{"compound": "half-Heusler MgAuSn", "space_group": "F-43m", "system": "-1.2% uniaxial strain along [110]", "method": "GGA-PBEsol", "V/N [A^3/atom]": 21.9, "experimental value": "unstrained MgAuSn (F-43m): volume = 21.95 Å³/atom (diffraction)"}
{"compound": "SnTiSr2O6", "space_group": "Fm-3m", "system": "pressurized to 1.5 GPa", "method": "rigid-ion Morse (force field)", "V/N [A^3/atom]": 12.6}